trigonal Se (P3121, No. 152), neutral O interstitial, 27-atom cell / HSE06 / calculated width of the largest electronic gap close to E_F 1.119 eV / calculated E_gap (HOMO-LUMO) 1.119 eV; vs measured: undoped Se (P3121): band gap = 1.8 eV (298 K)
Cs4F2ICl (P4/m), Te substituting for Cl, 1 in 4 / HSEsol / calculated width of the largest electronic gap close to E_F 2.634 eV / calculated E_gap (HOMO-LUMO) 1.452 eV / total magnetic moment per cell 1 μB / largest local magnetic moment (spin contribution) 0.466 μB
orthorhombic Al5 As6 Ga1 (Pmm2, No. 25) / HSE06@PBE / calculated width of the largest electronic gap close to E_F 2.080 eV / calculated E_gap (HOMO-LUMO) 2.080 eV
3C-GaP / HSE06@PBE (remark: doubtful: the k-points may have missed a band edge, or a crossing of bands) / calculated width of the largest electronic gap close to E_F 2.283 eV / calculated E_gap (HOMO-LUMO) 2.283 eV; vs measured: band gap = 2.3 eV (zinc-blende, indirect)
trigonal S3 Se1 W2 (P3m1, No. 156) / r²SCAN / calculated width of the largest electronic gap close to E_F 0.940 eV / calculated E_gap (HOMO-LUMO) 0.940 eV
layered LiCoO2 (R-3m), neutral Li vacancy, 28-atom cell / vdW-DF-C09 / calculated width of the largest electronic gap close to E_F 0.844 eV / calculated E_gap (HOMO-LUMO) 0.000 eV
Cd2SSe (P3m1), Mg substituting for Cd (site 3 of 6), 1 in 18 / HSE06@PBE / calculated width of the largest electronic gap close to E_F 1.510 eV / calculated E_gap (HOMO-LUMO) 1.510 eV
Li2O (Fm-3m), neutral O vacancy, 48-atom cell / optB88-vdW / calculated width of the largest electronic gap close to E_F 2.622 eV / calculated E_gap (HOMO-LUMO) 2.470 eV; vs measured: undoped Li2O (Fm-3m): band gap = 8.0 eV (single crystal)
GaAl4Sb5 (R3m) / HSEsol / calculated width of the largest electronic gap close to E_F 1.316 eV / calculated E_gap (HOMO-LUMO) 1.316 eV; vs measured: Al0.8Ga0.2Sb (alloy, F-43m): band gap = 1.49 eV (300 K, cast ingot, p-type 8.6e17 to 2.8e18 cm-3, optical)
YBi2O4Br (P4/mmm), S substituting for Br, 1 in 4 / HSE06 / calculated width of the largest electronic gap close to E_F 1.498 eV / calculated E_gap (HOMO-LUMO) 0.000 eV / total magnetic moment per cell 1 μB / largest local magnetic moment (spin contribution) 0.601 μB
hexagonal Ge3 N8 Si3 (P-6, No. 174), neutral Si vacancy, 28-atom cell / HSEsol (remark: doubtful: the moment doesn't fit the electron count, so bands are partly filled on this k-mesh) / calculated width of the largest electronic gap close to E_F 1.723 eV / calculated E_gap (HOMO-LUMO) 0.000 eV / total magnetic moment per cell 3.251 μB / largest local magnetic moment (spin contribution) 0.790 μB
triclinic Ge3 Si4 (P1, No. 1), neutral Ge-on-Si antisite (site 4 of 8), 28-atom cell / HSE06@PBE / calculated width of the largest electronic gap close to E_F 1.053 eV / calculated E_gap (HOMO-LUMO) 1.053 eV
tetragonal Br1 Cl1 Cs1 Tl1 (P4mm, No. 99), Cd replacing Tl, 1 in 8 / HSE06 / calculated width of the largest electronic gap close to E_F 1.374 eV / calculated E_gap (HOMO-LUMO) 1.075 eV / total magnetic moment per cell 1 μB / largest local magnetic moment (spin contribution) 0.348 μB
Mo4S3Se5 (P3m1) / HSEsol / calculated width of the largest electronic gap close to E_F 0.644 eV / calculated E_gap (HOMO-LUMO) 0.644 eV
Ga3Al2P4As (Cm), neutral Ga-on-P antisite (site 3 of 4), 30-atom cell / LDA (remark: doubtful: the moment doesn't fit the electron count, so bands are partly filled on this k-mesh) / calculated width of the largest electronic gap close to E_F 0.859 eV / calculated E_gap (HOMO-LUMO) 0.000 eV
trigonal Se4 Sn1 Zr1 (P-3m1, No. 164), neutral Se vacancy (site 1 of 4), 36-atom cell / HSE06@PBE / calculated width of the largest electronic gap close to E_F 1.005 eV / calculated E_gap (HOMO-LUMO) 1.005 eV
MoWSe4 (P-3m1) / r²SCAN+rVV10 / calculated width of the largest electronic gap close to E_F 0.890 eV / calculated E_gap (HOMO-LUMO) 0.890 eV; vs measured: Mo0.5W0.5Se2 (monolayer, P63/mmc): optical gap = 1.65 eV (monolayer, 12 K, photoluminescence)
rhombohedral Al1 O3 Sc1 (R3c, No. 161), neutral H interstitial, 70-atom cell / PBE0 / calculated width of the largest electronic gap close to E_F 6.278 eV / calculated E_gap (HOMO-LUMO) 1.042 eV / total magnetic moment per cell 1 μB / largest local magnetic moment (spin contribution) 0.239 μB
orthorhombic Ge1 O4 Sn1 (Pmn21, No. 31), In replacing Sn, 1 in 4 / LDA / calculated width of the largest electronic gap close to E_F 0.891 eV / calculated E_gap (HOMO-LUMO) 0.000 eV
S6 Sn2 Zr1, neutral S vacancy (next to 2 Sn and 1 Zr) in a sheet, 27-atom cell / r²SCAN / calculated width of the largest electronic gap close to E_F 0.847 eV / calculated E_gap (HOMO-LUMO) 0.847 eV
trigonal Mg4 Se3 Te1 (P3m1, No. 156), neutral Te vacancy, 32-atom cell / GGA-PBE / calculated width of the largest electronic gap close to E_F 1.320 eV / calculated E_gap (HOMO-LUMO) 1.320 eV
GeSi3O8 (C2), N substituting for O (site 2 of 4), 12.5% N / HSE06@PBE (remark: doubtful) / calculated width of the largest electronic gap close to E_F 3.060 eV
orthorhombic Hf1 S4 Sn1 (Imma, No. 74) / GGA-PBE / calculated width of the largest electronic gap close to E_F 0.350 eV / calculated E_gap (HOMO-LUMO) 0.350 eV
trigonal Al3 In1 N6 Sc2 (P31m, No. 157), Ge replacing N (next to 3 Al and 1 In), 1 in 18 / GGA-PBEsol / calculated width of the largest electronic gap close to E_F 1.096 eV / calculated E_gap (HOMO-LUMO) 0.000 eV
beta-SiC, In replacing Si, 1 in 16 / GGA-PBEsol / calculated width of the largest electronic gap close to E_F 1.264 eV / calculated E_gap (HOMO-LUMO) 0.000 eV; vs measured: undoped SiC (3C, F-43m): band gap = 2.36 eV (approximate)
orthorhombic B2 Ga1 N3 (Imm2, No. 44), S replacing N (3-fold site), 1 in 15 / rSCAN / calculated width of the largest electronic gap close to E_F 2.365 eV / calculated E_gap (HOMO-LUMO) 0.000 eV
tetragonal Ca1 O2 Zn1 (P-4m2, No. 115) / PBE+D3 / calculated width of the largest electronic gap close to E_F 1.316 eV / calculated E_gap (HOMO-LUMO) 1.316 eV
trigonal Ga1 In1 P2 (P3m1, No. 156) / PBE0 / calculated width of the largest electronic gap close to E_F 2.107 eV / calculated E_gap (HOMO-LUMO) 2.107 eV; vs measured: Ga1 In1 P2 (alloy, F-43m): band gap = 1.9 eV (295 K)
orthorhombic Cl2 Hf1 N2 Ti1 (Pmm2, No. 25) / GGA-PBEsol / calculated width of the largest electronic gap close to E_F 0.915 eV / calculated E_gap (HOMO-LUMO) 0.915 eV
orthorhombic Al1 La1 O3 (Cmcm, No. 63) / HSE06@PBE / calculated width of the largest electronic gap close to E_F 6.124 eV / calculated E_gap (HOMO-LUMO) 6.124 eV; vs measured: Al1 La1 O3 (R-3c): band gap = 5.6 eV (single crystal, optical measurement)
monoclinic Al6 N8 Si1 Zn1 (Pm, No. 6) / revPBE / calculated width of the largest electronic gap close to E_F 3.407 eV / calculated E_gap (HOMO-LUMO) 3.407 eV
MgZnO2 (P3m1), P substituting for O (next to 3 Mg and 1 Zn), 1 in 18 / mBJ / calculated width of the largest electronic gap close to E_F 2.081 eV / calculated E_gap (HOMO-LUMO) 0.000 eV; vs measured: Mg0.5Zn0.5O (alloy): band gap = 4.5 eV (film)